* magnesium cadmium zinc sulfide Mg$_2$Cd$_2$ZnS$_5$ in No. 44: DFT-PBEsol hole effective mass m$_h$* harmonically averaged over directions 0.506 mₑ, polycrystalline shear modulus in the Voigt-Reuss-Hill approximation 19.90 GPa, aggregate Young's modulus Y (VRH) 53.99 GPa, ν$_H$ 0.356, polycrystalline longitudinal sound velocity 4.939 km/s
* magnesium hafnium arsenide MgHfAs$_2$ in No. 160, (11$\bar{2}$0) face, 5.7 Å film: PET-OMAD-S (machine-learned potential) surface energy per unit area 1.17 J/m2
* Zr-Ag-Al compound Zr$_2$AgAl$_2$ in No. 127, (100) face, 6.6 Å film: DFT-HSE06 workfunction 3.75 eV
* strontium calcium platinum silicide Sr$_2$CaPt$_7$Si$_2$ in No. 12, neutral missing platinum atom (site 2 of 3), 36-atom cell, from the pure elements: DFT-PBEsol energy of formation 2.24 eV
* titanium manganese oxide TiMnO$_4$ in No. 66, neutral missing manganese atom, 36-atom cell, from the pure elements: DFT-PBEsol energy of formation 6.70 eV
* gallium tin telluride GaSnTe in No. 166: r2SCAN+D3(BJ) cell volume per atom 32.2 Å3/atom
* Sc2GaAl2N5 in F222: PET-MAD-S 1.6 (machine-learned potential) cell volume per atom 12.1 Å3/atom
* Ta-V-Pt compound Ta$_3$VPt$_4$ in No. 42: MS0 (remark: doubtful: it includes the strain energy of another functional's geometry) formation enthalpy -0.75 eV per atom
* lanthanum cobalt iridium germanide LaCoIrGe$_2$ in No. 119: DFT-PBEsol single-crystal elastic constant C33 184.3 GPa, single-crystal elastic constant C44 90.54 GPa, ν$_H$ 0.264, polycrystalline longitudinal sound velocity 4.824 km/s, polycrystalline shear wave velocity 2.731 km/s, Θ$_D$ (elastic) 348.2 K
* Au-Ag-In-Sn compound Au$_4$Ag$_5$InSn$_2$ in No. 156, neutral silver-on-indium antisite, 48-atom cell: vdW-DF-cx density of electronic states g(E) within roughly 0.4 eV on either side of the Fermi level 0.308 states/eV per atom
* Zn$_3$Mg$_2$Se$_2$Te$_3$(11$\bar{2}$0) surface in No. 160, 4.3 Å film: EV93 IP 5.16 eV
* ordered Sr$_{0.8}$Ca$_{0.2}$Te(110) surface in No. 139, 9.8 Å film: N12 (remark: doubtful: it includes the strain energy of another functional's geometry) surface energy per unit area 0.26 J/m2
* CoCaAsO$_4$F in No. 15, neutral calcium-on-cobalt antisite, 32-atom cell: PBEsol+U net spin magnetization integrated over the cell 9 μB, maximum local spin moment 2.750 μB
* enargite Cu$_3$AsS$_4$, tellurium atom occupying a sulfur lattice site (site 2 of 3), 1 in 16: DFT-r2SCAN substitution energy E$_{sub}$ 1.03 eV
* 6H-zinc(II) sulfide, manganese atom occupying a zinc lattice site (site 3 of 3), 1 in 18: DD-RSH-CAM calculated largest gap near E$_F$ 3.910 eV, calculated gap between the highest occupied and lowest unoccupied levels 3.910 eV, net spin magnetization integrated over the cell 5 μB, maximum local spin moment 4.555 μB [measured: undoped ZnS (6H, P63mc): band gap = 3.84 eV]
* PdTl$_2$FBr$_3$ in No. 38, sulfur atom occupying a bromine lattice site (site 1 of 2), 1 in 12: rVV10 substitution energy E$_{sub}$ 1.50 eV
* hafnium palladium bismuth antimonide Hf$_3$Pd$_4$Bi$_2$Sb$_2$ in No. 42, neutral missing antimony atom, 33-atom cell: DFT-PBEsol calculated gap between the highest occupied and lowest unoccupied levels 0.000 eV
* CuAl5 in P4/mmm, (101) surface, 8.2 Å film: SevenNet-0 (machine-learned potential) surface energy per unit area 0.68 J/m2
* TaTi4C5 in I4/m, neutral C vacancy (next to 2 Ta and 4 Ti), 30-atom cell: HISS density of electronic states g(E) within roughly 0.4 eV on either side of the Fermi level 0.148 states/eV per atom
* ordered In$_{0.25}$Al$_{0.75}$Sb in No. 115: DFT-r2SCAN cell length a 4.433 Å, cell length c 12.54 Å
* PtPd9Ag2 in P4/mmm, Mg substituting for Ag, 1 in 4: DFT-r2SCAN substitution energy E$_{sub}$ -1.89 eV
* niobium titanium selenide Nb$_2$TiSe$_6$ in No. 12: r2SCAN+D3(BJ) density of electronic states g(E) within roughly 0.2 eV on either side of the Fermi level 0.560 states/eV per atom
* FeB-type zirconium monosilicide: DFT-r2SCAN cell volume per atom 17.7 Å3/atom [measured: volume = 17.41 Å³/atom (diffraction)]
* ScRhGaAl4 in P4/mmm, In substituting for Al, 1 in 16: rev-vdW-DF2 density of electronic states g(E) within roughly 0.4 eV on either side of the Fermi level 0.296 states/eV per atom